Calculated properties

We ran PBE on MoP [P-6m2] and found that its volume per atom is 15 Å³ per atom. Experiment gives it a volume of 14.35 Å³/atom (diffraction).
We ran MACE-MPA-0 (machine-learned potential) on cubic Cd3Au [Pm-3m] (-0.8% (001) biaxial strain) and found that its volume per atom is 20 Å³ per atom. As measured, unstrained Cd3Au (P63cm) has a volume of 20.38 Å³/atom (diffraction).
When tetragonal ordered CuIn0.5Ga0.5S2 [I-4] is calculated with PET-MAD-S 1.6 (machine-learned potential), the volume per atom is 20 Å³ per atom.
We ran LDA on RbCd4As3 [R-3m] and found that its volume per atom is 25 Å³ per atom. In experiments on it, the volume is 26.70 Å³/atom (200 K, diffraction).
When zinc-blende cadmium sulfide (-0.5% (001) biaxial strain) is calculated with Stillinger-Weber (force field), the volume per atom is 25 Å³ per atom. When unstrained CdS (F-43m) is measured, the volume is 24.81 Å³/atom (diffraction).
We ran PET-OMat-S (machine-learned potential) on orthorhombic Co3Fe [Pmmm] (-2% [010] uniaxial strain) and found that its volume per atom is 11 Å³ per atom.
When orthorhombic InS (indium monosulfide) [Pnnm] (+1.2% (100) biaxial strain) is calculated with MACE-MPA-0 (machine-learned potential) (remark: doubtful: it relaxed to a cell whose proportions differ from the given one's by over 8%), the volume per atom is 25 Å³ per atom. In the lab, unstrained InS (Pnnm) shows a volume of 23.29 Å³/atom (diffraction).
We ran r2SCAN on MnGa [Pm-3m] (remark: doubtful) and found that its volume per atom is 14 Å³ per atom.
When inverse perovskite AlSc3C is calculated with r2SCAN, the volume per atom is 18 Å³ per atom.
We ran LDA on trigonal GeBi3SbS7 [P3m1] and found that its volume per atom is 23 Å³ per atom.
We ran PET-OMAD-S (machine-learned potential) on monoclinic ordered Ba0.5Sr0.5TiO3 [Pm] and found that its volume per atom is 12 Å³ per atom.
When rhombohedral barium titanate (under 15 GPa pressure) is calculated with PBE, the volume per atom is 12 Å³ per atom. In experiments on BaTiO3 (R3m) at ambient pressure, the volume is 12.84 Å³/atom (diffraction).
When Te2Se7 [P1] (at 0.5 GPa) is calculated with PET-OMAD-S (machine-learned potential), the volume per atom is 25 Å³ per atom.
We ran GFN1-xTB (tight binding) on trigonal MoW2TiS8 [P3m1] (-1.5% [11-20] uniaxial strain) and found that its volume per atom is 17 Å³ per atom.
When hexagonal CdSiN2 [P-6m2] is calculated with LDA, the volume per atom is 14 Å³ per atom.
When PtPdSi2 [Pmn21] (at 3 GPa) is calculated with r2SCAN, the volume per atom is 15 Å³ per atom.
When hexagonal TaInSe4 [P-6m2] is calculated with PBE+D3(BJ), the volume per atom is 23 Å³ per atom.
We ran GFN1-xTB (tight binding) on ZrTi7N4 [Cm] (+1% biaxial strain in the (001) plane) (remark: doubtful: it relaxed to a cell whose proportions differ from the given one's by over 8%) and found that its volume per atom is 12 Å³ per atom.
We ran PET-OMat-S+D3(BJ) (machine-learned potential) on orthorhombic SnCaRb2IBr5 [Pmmm] and found that its volume per atom is 39 Å³ per atom.
When tetragonal ordered Sn0.5Ge0.25Si0.25 [P-4m2] is calculated with r2SCAN, the volume per atom is 28 Å³ per atom.
When orthorhombic Ni2PtFe [Pmm2] is calculated with PBEsol, the volume per atom is 12 Å³ per atom.
We ran PET-OMat-S (machine-learned potential) on hexagonal WTiGe [P-62m] and found that its volume per atom is 16 Å³ per atom.
When rhombohedral ordered Ga0.5Al0.5As0.5Sb0.5 [R3m] (+0.5% [0001] uniaxial strain) is calculated with PBEsol, the volume per atom is 26 Å³ per atom.
We ran MACE-MPA-0 (machine-learned potential) on trigonal Al3Pt2Ti [P-3m1] and found that its volume per atom is 16 Å³ per atom.